DFT results

## Mg2YIr2 [I4/mmm]
PBEsol results
lowest optical phonon at the zone centre (negative if imaginary): 67.44 cm⁻¹

## Ba<sub>2</sub>TiTaO<sub>6</sub> [P4/mmm, #123]
rMS-RPBEl results
remark: doubtful: it includes the strain energy of another functional's geometry
formation energy: -2.88 eV/atom

## L12 MnPt<sub>3</sub>, +2% biaxial strain in the (111) plane
LDA (VWN) results
magnetic moment: 1.05 μB/atom
lab value: unstrained MnPt3 (Cu3Au type, Pm-3m): saturation moment per atom 1.03 μB (77 K)

## Mg2TiGeO6 [R3]
rigid-ion Morse (force field) results
shear modulus (Hill average): 84.62 GPa
Young's modulus (Hill average): 218.7 GPa
highest zone-centre vibration of the computed cell: 830.8 cm⁻¹
Poisson's ratio (Hill average): 0.292
longitudinal speed of sound in a polycrystal: 8.191 km/s
transverse speed of sound in a polycrystal: 4.437 km/s

## Zr<sub>2</sub>CSb [R-3m, #166]
PBEsol results
resistivity times mean free path, ρλ (mean over directions): 10.82 10⁻¹⁶ Ω m²
resistivity times mean free path, ρλ (in the basal plane): 8.453 10⁻¹⁶ Ω m²
resistivity times mean free path, ρλ (along c): 24.61 10⁻¹⁶ Ω m²
Poisson's ratio (Hill average): 0.351
longitudinal speed of sound in a polycrystal: 5.197 km/s
transverse speed of sound in a polycrystal: 2.489 km/s

## Zr2Si2SeS [P4mm]
PBEsol results
volume: 17.4 Å³/atom

## LiFeF<sub>4</sub> [I-4, #82]
LAK results
largest spin moment on one atom: 4.188 μB

## HfAuGa [F-43m, #216]
PBEsol results
elastic constant C44: 73.67 GPa
Poisson's ratio (Hill average): 0.321
longitudinal speed of sound in a polycrystal: 4.123 km/s
transverse speed of sound in a polycrystal: 2.117 km/s
elastic Debye temperature: 261.4 K

## 2H-gallium monophosphide, -1.5% biaxial strain in the (11-20) plane
PET-MAD-S 1.6 (machine-learned potential) results
mean lattice thermal conductivity at 300 K: 111.5 W/(m K)
lattice thermal conductivity across the c axis at 300 K: 113.4 W/(m K)
lattice thermal conductivity along the c axis at 300 K: 107.8 W/(m K)
mean lattice thermal conductivity at 300 K with a single isotope of each element: 122.6 W/(m K)
lab value: unstrained GaP (F-43m): thermal conductivity 0.8 W/(cm K), or 80 W/(m K), thermal conductivity 110 W/(m K) (300 K); unstrained GaP (cubic, F-43m): thermal conductivity 75.2 W/(m K) (298 K)

## YSc2InN4 [I-4m2], -0.8% biaxial strain in the (001) plane
r²SCAN results
lattice constant a: 4.625 Å
lattice constant c: 9.346 Å
density: 5.810 g/cm³
mean distance to the nearest neighbour: 2.261 Å
shortest distance from Y to its first shell of neighbours: 2.315 Å
longest distance from Y to its first shell of neighbours: 2.416 Å

## VWTaRu [F-43m, #216]
MS2 results
remark: doubtful
mean Fermi velocity: 3.052 10⁵ m/s

## Ti<sub>6</sub>LiZn<sub>2</sub>Sn<sub>3</sub> [C2/m, #12]
PBEsol results
formation energy: -0.30 eV/atom

## Nb3Pb [Cmcm]
PET-OMat-S (machine-learned potential) results
remark: without LO-TO splitting
highest zone-center phonon: 215 cm-1

## Hg2Cd2SeTe3 [Fmm2]
PET-OMAD-S (machine-learned potential) results
volume: 32.9 Å³/atom

## RuCoPbO<sub>6</sub> [P312, #149], at 2 GPa
v2-sregTM results
magnetic moment: 0.14 μB/atom

## dilithium peroxide [P4<sub>2</sub>/mnm, #136], at 6 GPa
PBEsol results
remark: without LO-TO splitting
highest zone-center phonon: 888 cm-1
lab value: LiO (P63/mmc) at ambient pressure: highest zone-centre phonon 790 cm⁻¹ (powder, Raman)

## Ba<sub>2</sub>CrO<sub>4</sub> [I4/mmm, #139]
PBEsol results
elastic constant C13: 69.05 GPa
elastic constant C33: 172.8 GPa
elastic constant C44: 40.69 GPa
largest spin moment on one atom: 1.675 μB
Poisson's ratio (Hill average): 0.308
longitudinal speed of sound in a polycrystal: 5.303 km/s

## Ga2SeSTe [Cc]
LDA results
electron effective mass: 0.33 m_e

## W<sub>2</sub>Mo<sub>4</sub>RuRh [Pmmm, #47]
vdW-DF2 results
density of states within about 0.2 eV of the Fermi level: 1.188 states/eV per atom

## Sr2In2O2Te3 [C2/m]
r²SCAN results
density: 5.792 g/cm³
mean distance to the nearest neighbour: 2.466 Å
lattice constant a: 14.11 Å
lattice constant b: 4.236 Å
lattice constant c: 9.113 Å
β of the conventional cell: 120.4 °

## Be2SnSiP4 [I-4]
r²SCAN results
calculated smallest direct gap: 1.557 eV

## SnGe<sub>2</sub>C [R3m, #160], at 2 GPa
BEEF-vdW results
volume: 19.9 Å³/atom

## Pb<sub>2</sub>C [I-4m2, #119]
optB86b-vdW results
volume: 25.0 Å³/atom

## CdB [R-3m, #166]
r²SCAN results
density: 7.521 g/cm³
mean distance to the nearest neighbour: 2.248 Å
lattice constant a: 3.154 Å
mean distance from the Cd site to its 6 nearest neighbours: 2.676 Å